First-principles data

Formula & Space group & System & Method & Remark & Result & lab value \\
\hline
As2 Li2 Th1 & P-3m1, No. 164 & point defect Se$_{As}$, 1/18 substitution & SevenNet-l3i5 (machine-learned potential) & - & energy of substitution -1.09 eV & - \\
Hf3 Se5 Te3 Zr1 & P1, No. 1 & point defect Ti$_{Hf}$ (next to 4 Se and 2 Te), 1/6 substitution & HISS & - & computed E$_{gap}$ (HOMO-LUMO) 0.174 eV & - \\
Pt7Cu5 & Pmm2 & Co substituting for Pt (site 5 of 5), 7.14% Co & r2SCAN+rVV10 & - & N(E) within ~0.4 eV of E$_F$ 0.641 states/eV per atom; spin polarisation near the Fermi level -8.90 %; net spin magnetisation per cell 2.771 Bohr magnetons; maximum local spin moment 2.239 Bohr magnetons & - \\
Fe1 Zn1 Zr6 & C2/m, No. 12 & point defect Zn$_{Zr}^{×}$ (13-fold site), 32-site supercell & DFT-HSE06 & doubtful: the cells may be in different spin or electronic states, so their differences needn't come from the stated change & N(E) within ~0.4 eV of E$_F$ 0.741 states/eV per atom; spin polarisation near the Fermi level 0.87 %; net spin magnetisation per cell 7.971 Bohr magnetons; maximum local spin moment 2.916 Bohr magnetons & - \\
Mg1 O3 V1 & Cmcm, No. 63 & point defect Ga$_{V}$, 1/6 substitution & DD-PBE0 & - & computed max. energy gap near E$_F$ 2.567 eV; computed E$_{gap}$ (HOMO-LUMO) 0.952 eV; net spin magnetisation per cell 4 Bohr magnetons; maximum local spin moment 0.792 Bohr magnetons & - \\
Au1 Fe2 Pd8 & - & (001)-oriented slab, film thickness ~12 Å, plane indexed on the ordered lattice & HSE12s & - & computed VBM–CBM gap 0.00 eV & - \\
Mn1 Sc1 Si1 & P4/nmm, No. 129 & - & DFT-HSE06 & doubtful & atomic volume 17.7 Å³/atom & - \\
Ag1 Br1 Cl1 & Cm, No. 8 & two-dimensional crystal, 1 monolayer & r2SCAN+D3(BJ) & - & ΔH$_f$ -0.43 eV/atom & - \\
Cr1 In2 O8 Te1 & Cmmm, No. 65 & point defect Br$_{O}$ (next to 1 Cr), 1/16 substitution & r2SCAN+rVV10 & - & net spin magnetisation per cell 5 Bohr magnetons; maximum local spin moment 2.326 Bohr magnetons & - \\
Nb1 Ni1 P2 & P6$_3$/mmc, No. 194 & - & DFT-HSE06 & - & N(E) within ~0.4 eV of E$_F$ 0.306 states/eV per atom & - \\
F8 O1 W2 & C2/m, No. 12 & point defect Nb$_{W}$, 1/6 substitution & PET-OMAD-S (machine-learned potential) & doubtful: it includes the strain energy of another functional's geometry & energy of substitution -3.09 eV & - \\
Cd3 Se3 Te1 Zn1 & Pm, No. 6 & point defect Au$_{Zn}$, 1/4 substitution & DFT-r2SCAN & - & energy of substitution 2.27 eV & - \\
Mo3 N2 & R-3c, No. 167 & (10-11) surface plane, 6.2 Å thick film & r2SCAN+SOC & - & work function φ 4.05 eV & - \\
H1 K1 Sn1 & P2$_1$/m, No. 11 & (0 1 0) surface plane, 9.2 Å thick film & DFT-r2SCAN & - & slab thickness between the outermost nuclei 7.262 Å; shortest interatomic contact 1.805 Å & - \\
Sc2BiSbO8 & Cmmm & - & SevenNet-0 (machine-learned potential) & - & atomic volume 12.8 Å³/atom & - \\
CsTe2O6 & Fd-3m & neutral Xe interstitial, 36-atom cell, from the pure elements & DFT-PBEsol & - & formation enthalpy 3.81 eV & - \\
MgTe (magnesium telluride) & - & (010)-oriented slab, slab thickness of about 14 Å & DFT-PBEsol & - & EA 3.41 eV & - \\
Au6 Ba1 Sr2 & P6/mmm, No. 191 & (10-10) surface plane, 14.2 Å thick film & N12 & doubtful: it includes the strain energy of another functional's geometry & surface energy γ 0.65 J/m2 & - \\
Hf2V2C3N & C2/m & - & DFT-r2SCAN & - & unit-cell parameter a 5.442 Å; unit-cell edge length b 3.138 Å; c-axis lattice parameter 10.03 Å; crystallographic density D$_x$ 10.04 g/cm^3; average nearest-neighbor distance 2.170 Å; average nearest-neighbor distance around Hf (CN = 6) 2.244 Å & - \\
Al3 Ca3 Sn2 Zn1 & P31m, No. 157 & point defect Ge$_{Sn}$, 1/12 substitution & DFT-PBEsol & - & energy of substitution -0.13 eV & - \\
L12 TiCo3 & Pm-3m & - & DFT-PBEsol & - & unit-cell parameter a 3.547 Å & a = 3.612 Å (295 K) \\
La1 Ni1 Pd1 Sb2 & P4/nmm, No. 129 & (1 0 0) surface plane, 4.6 Å thick film & DFT (LDA) & - & work function φ 4.35 eV & - \\
Np1 Os2 Si2 & I4/mmm, No. 139 & - & DFT (LDA) & - & magnetization M 0.62 μB per atom & - \\
Cu2 La3 Sn2 & Immm, No. 71 & (1 0 0) surface plane, 8.8 Å thick film & DFT-HSE06 & - & work function φ 3.08 eV & - \\